Computed values

| crystal | space group | case | theory | remark | V/N [Å3/atom] | lab value |
|---|---|---|---|---|---|---|
| I₄MgNa₂ | Cmmm | - | HSE06 hybrid DFT | - | 37.1 | - |
| Cd₃GeO₈Sn₄ | Pm | at 3 GPa | r2SCAN+rVV10 | doubtful: this method may have relaxed the cell to another structure than the given one | 15.8 | - |
| As₂Ba₃O₈ | R3̄m | - | GGA-PBEsol | - | 15.5 | volume = 15.63 Å³/atom (diffraction) |
| MoPt₅ | P6̄2m | - | GGA-PBEsol | - | 15.0 | - |
| WIrCu | I4mm | - | AM05 | - | 13.8 | - |
| InGaTa2O8 | Cm | - | PET-OMat-S (machine-learned potential) | - | 13.8 | - |
| CGeHfNb | P3̄m1 | -2.4% biaxial strain in the (11-20) plane | r2SCAN meta-GGA | - | 14.7 | - |
| C₆H₁₈Cr₂N₁₂ | R3̄ | - | rVV10 | - | 10.2 | - |